| Compound | Space group | System | Theory | Remark | Result | observed |
|---|---|---|---|---|---|---|
| KRbLaBiSe4 | #10 | - | r²SCAN+SOC | - | mean atomic volume 33 A^3/atom | - |
| Ti6Cd2Cu | Fmmm | - | PBEsol | doubtful: the cell and its end members may not have kept one structure | mixing energy relative to Ti2Cd and Ti2Cu in the I4/mmm structure 39.48 meV atom⁻¹ | - |
| TaRuIrAl | #47 | - | r2SCAN | - | transverse sound velocity vt of the polycrystalline aggregate 2.786 km s⁻¹; Debye characteristic temperature from elastic data 378.1 K | - |
| LaAu2Zn2 | #139 | +0.5% axial strain in the [001] direction | PBEsol | - | lowest ω_opt(Γ) (< 0 if imaginary) 57.63 cm^-1 | - |
| hexagonal Pd2Ge | - | shear strain of +3.6% between the [0001] and [11-20] directions | r2SCAN | - | mean distance to the closest neighbouring atom 2.525 Å; shortest Pd–neighbor distance in the first coordination shell 2.465 Å; maximum first-shell Pd–neighbour separation r_max 2.955 Å | - |
| GeSe | P3m1 | - | LDA | doubtful: it relaxed to a cell whose proportions differ from the given one's by over 8% | mean atomic volume 23 A^3/atom | GeSe (Pnma): volume = 22.57 Å³/atom (diffraction) |
| SrCaN4 | C2 | +2% uniaxial strain along [010] | optB88-vdW | - | calculated energy gap 0.0 eV | - |
| CrLi8 | #139 | - | HSE06 | - | mean atomic volume 20 A^3/atom | - |
| Mg4SnS4Te | #160 | - | PBEsol | - | E_form -1.1 eV/atom | - |
| RbKPdBr2Cl2 | #10 | - | PBEsol | doubtful | static k value 5 | - |
| Ir7Zn | Fm-3m | - | PBEsol | - | lowest ω_opt(Γ) (< 0 if imaginary) 94.30 cm^-1; λep 0.487; electron mean free path at 300 K 5.970 nm | - |
| Mo2BSn | P63/mmc | - | PBEsol | without LO-TO splitting | top zone-centre optical mode 658 cm^-1 | - |
| ordered Hg0.75Zn0.25Te | #160 | - | TPSS | doubtful: it includes the strain energy of another functional's geometry | E_form -0.2 eV/atom | - |
| GeSi4C | #44 | in the SnSi4C lattice | PET-OMat-S (machine-learned potential) | without LO-TO splitting | top zone-centre optical mode 527 cm^-1 | - |
| Ge3S2Se2Te2 | #156 | - | HSE06 | - | calculated energy gap 0.0 eV | - |
| Cu2ZnCl4 | P-42m | - | PBEsol | - | hole eff. mass (directional harmonic avg.) 1.553 m_e; Hill-averaged shear modulus GH 11.53 GPa; modulus of elasticity (Hill average) 30.63 GPa; C11 38.40 GPa; C12 22.98 GPa; C13 26.41 GPa | - |
| InAl2SbAs2 | Cm | - | AFQMC | - | crystal binding energy relative to isolated atoms 3.510 eV/atom | - |
| ordered In0.5Ga0.5As0.25P0.5Sb0.25 | #3 | P = 0.5 GPa | r2SCAN | without LO-TO splitting | top zone-centre optical mode 316 cm^-1 | - |
| ordered Hg0.25Zn0.75S0.5Se0.5 | #35 | - | LDA | - | E_form -0.6 eV/atom | - |
| Be3CdZn3Te7 | R3m | - | HISS | - | calculated minimum direct band gap 2.628 eV | - |
| Rb3PSe4 | #217 | in the Rb3SbSe4 lattice | GW (G0W0 from PBE) | - | calculated energy gap 3.4 eV | - |
| Ba2SH2 | P-3m1 | - | r2SCAN | - | hole eff. mass (directional harmonic avg.) 0.722 m_e | - |
| ordered NaGaS1.5Se0.5 | #5 | - | r²SCAN+rVV10 | doubtful: it includes the strain energy of another functional's geometry | E_form -1.1 eV/atom | - |
| VWRhPd | #47 | - | MACE-MPA-0 (machine-learned potential) | - | lowest ω_opt(Γ) (< 0 if imaginary) 98.83 cm^-1 | - |
| Cr2MoVN4 | #156 | - | HSE06 | without LO-TO splitting | top zone-centre optical mode 658 cm^-1 | - |
| V2CuS4 | #44 | P = 5 GPa | OFR2 | - | calculated energy gap 0.0 eV | V2CuS4 (spinel, Fd-3m) at ambient pressure: band gap = 0 eV (a metal, no gap) |
| LaAu4Ag2 | I4/mmm | - | PBEsol | - | density of states N(E) averaged over approximately EF ± 0.2 eV 0.537 states/eV per atom; Hill-averaged shear modulus GH 28.35 GPa; modulus of elasticity (Hill average) 78.79 GPa; C11 153.1 GPa; C12 110.1 GPa; C13 87.33 GPa | - |
| InNbCu4 | #216 | - | HSE06 | without LO-TO splitting | top zone-centre optical mode 305 cm^-1 | - |
| TaNi6In | #123 | - | PBEsol | - | density of states N(E) averaged over approximately EF ± 0.2 eV 0.185 states/eV per atom; Hill-averaged shear modulus GH 103.0 GPa; modulus of elasticity (Hill average) 265.1 GPa; C11 310.8 GPa; C12 158.4 GPa; C13 158.0 GPa | - |
| YAg4In | #216 | - | SCAN+rVV10 | doubtful: the average over energy may be far from the value at the Fermi level itself, and can even change the other way | density of states N(E) averaged over approximately EF ± 0.2 eV 0.126 states/eV per atom | - |
| Sr2LuBiO6 | Fm-3m | - | SevenNet-l3i5+D3(BJ) (machine-learned potential) | - | highest phonon frequency at q = 0 for the cell used in the calculation 780.4 cm^-1 | - |
| AgBiOTe | #129 | shear strain of +1.5% between the [001] and [110] directions | r2SCAN | doubtful: the cell may not be fully relaxed; without LO-TO splitting | top zone-centre optical mode 375 cm^-1 | - |